{"formula": "K6O2S", "sg": "P-31m", "case": "pressure: 1.5 GPa", "xc": "WC", "theoretical VBM–CBM gap [eV]": 1.07}
{"formula": "CuScS2", "sg": "I-42d", "case": "+3.38% shear strain between [001] and [110]", "xc": "DD-PBE0", "theoretical VBM–CBM gap [eV]": 2.01, "observed": "unstrained CuScS2 (P3m1): band gap 2.05 eV (powder, diffuse reflection spectroscopy)"}